{"compound": "ordered W0.5Mo0.5O3", "space_group": "#38", "system": "neutral W_Mo center, 32-atom supercell, referenced to the pure elements", "method": "rev-vdW-DF2", "formation energy [eV]": -0.6}
{"compound": "Al2Ti5C3 MAX phase", "method": "LDA", "density of states within about 0.4 eV of the Fermi level [states/eV per atom]": 0.347}
{"compound": "GaP", "method": "PBEsol", "longitudinal speed of sound in a polycrystal [km/s]": 6.111, "transverse speed of sound in a polycrystal [km/s]": 3.573, "elastic Debye temperature [K]": 434.1, "experimental value": "longitudinal speed of sound = 6.32 km/s (298 K), transverse speed of sound = 3.75 km/s, Debye temperature = 450 K (zincblende, 0 K)"}
{"compound": "Si3Sn2Ge", "space_group": "#8", "method": "PBE", "formation energy [eV/atom]": 0.1}
{"compound": "ThSbTe", "space_group": "#129", "system": "La_Th center, 1 of 8 replaced", "method": "AM05", "density of states within about 0.4 eV of the Fermi level [states/eV per atom]": 0.467}
{"compound": "SnSrP", "space_group": "#129", "system": "(100) slab, 8.6 Å thick film", "method": "PBEsol", "mean distance to the nearest neighbour [Å]": 2.622, "distance between the film's outermost nuclei [Å]": 6.413, "shortest distance between two atoms [Å]": 2.395}
{"compound": "HfTiCN", "space_group": "#160", "system": "neutral V_N center, 28-atom supercell, referenced to the pure elements", "method": "PET-OMAD-S (machine-learned potential)", "formation energy [eV]": 3.5}
{"compound": "SbSeI", "space_group": "#62", "system": "Bi_Se center, 1 of 8 replaced", "method": "optB88-vdW", "remark": "doubtful: it includes the strain energy of another functional's geometry", "substitution energy [eV]": 1.4}
{"compound": "MnFe2Ni3", "space_group": "P2/m", "system": "(001) surface, 6.1 Å film", "method": "PBEsol", "mean distance to the nearest neighbour [Å]": 2.439, "distance between the film's outermost nuclei [Å]": 4.141, "shortest distance between two atoms [Å]": 2.416}
{"compound": "TaRhCo2", "space_group": "P4/mmm", "system": "neutral Co vacancy, 32-atom cell", "method": "PBEsol", "density of states within about 0.4 eV of the Fermi level [states/eV per atom]": 0.977}
{"compound": "rhombohedral GeTe", "system": "As_Te center, +1.6% biaxial strain in the (0001) plane, 1/16 doping", "method": "PBE", "calculated widest gap near the Fermi level [eV]": 0.654, "calculated gap between filled and empty levels [eV]": 0.000, "experimental value": "undoped GeTe (distorted rock salt, R3m): band gap = 0.6 eV"}
{"compound": "Fe", "system": "thin film exposing the (0001) face, thickness ≈ 10 Å, Co substituted for the outermost Fe", "method": "optB88-vdW", "remark": "doubtful", "density of states within about 0.2 eV of the Fermi level [states/eV per atom]": 1.144, "spin polarisation near the Fermi level [%]": 1.43, "largest spin moment on one atom [μB]": 1.446}